Computed values

1. CrFe6Ge (P4/mmm): r2SCAN interband imaginary permittivity ε″ at 0.5 eV 53, interband imaginary permittivity ε″ at 0.75 eV 39, interband imaginary permittivity ε″ at 1 eV 37, interband imaginary permittivity ε″ at 1.25 eV 31, interband imaginary permittivity ε″ at 1.5 eV 36, interband imaginary permittivity ε″ at 2 eV 35
2. La6C2NF3 (C2/m): r2SCAN ⟨ε2^inter⟩ (800–2500 nm) 12
3. ScV5Ru6 (Cmmm): r2SCAN magnetisation μ0M 0.21 T, degree of spin polarisation at the Fermi energy 40 %
4. Fr2Al2Sb2O7 (P-3m1): r2SCAN ΔHf -2.29 eV atom⁻¹
5. Ti2V2O7 (P1): r2SCAN+U atomic volume 12.1 Å³ per atom
6. Rb3SbSe3 (P213): r2SCAN+rVV10 atomic volume 36.7 Å³ per atom; vs experiment: volume = 37.37 Å³/atom (diffraction)
7. KYC8O8 (P4/mcc): r2SCAN formation energy relative to the convex hull 336 meV/atom, cohesive energy (E_coh) 6.10 eV atom⁻¹, density 2.63 g/cm³
8. Tm2CdGe2 (P4/mbm): r2SCAN compression modulus 85 GPa
9. La3CoCu (P-1): r2SCAN stiffness coefficient c45 -0.2 GPa, stiffness coefficient c46 -0.9 GPa, stiffness coefficient c56 2.9 GPa
10. Mn2ZnAl (P4/mmm): r2SCAN orbital-resolved DOS at EF for Mn 3d (eV⁻¹ per Mn atom) 0.72, orbital-resolved DOS at EF for Zn 3d (eV⁻¹ per Zn atom) 0.015, orbital-resolved DOS at EF for Al 3p (eV⁻¹ per Al atom) 0.25
11. Y3Ga7Al2 (Cmmm): r2SCAN unscreened plasma energy of the conduction electrons 4.27 eV, smallest principal Drude plasma energy ħω_p 3.41 eV, lowest plasmon energy 14.15 eV, −ε1/ε2 at 633 nm 0.09, fraction of incident sunlight absorbed by an opaque specimen 35 %, daylight transmittance of a 10 nm film 15 %
12. PdPt3Ag2 (P-3m1): r2SCAN magnetisation μ0M 0.077 T, degree of spin polarisation at the Fermi energy -32 %
13. Cr5O12 (Pbcn): HSE06 computed smallest direct band-gap energy Eg,dir 3.10 eV
14. RbSb3Se5 (Pnma): r2SCAN+rVV10 atomic volume 30.7 Å³ per atom; vs experiment: RbSb3Se5 (P21/c): volume = 29.61 Å³/atom (diffraction)
15. Nb4AlB (P4/mcc): r2SCAN unscreened plasma energy of the conduction electrons 3.20 eV, smallest principal Drude plasma energy ħω_p 2.89 eV, lowest plasmon energy 20.42 eV, fraction of incident sunlight absorbed by an opaque specimen 41 %, daylight transmittance of a 10 nm film 16 %, width of the hyperbolic region 0.00 eV
16. Ba2ZnNpO6 (Fm-3m): r2SCAN effective mass of electrons 42.00 m_0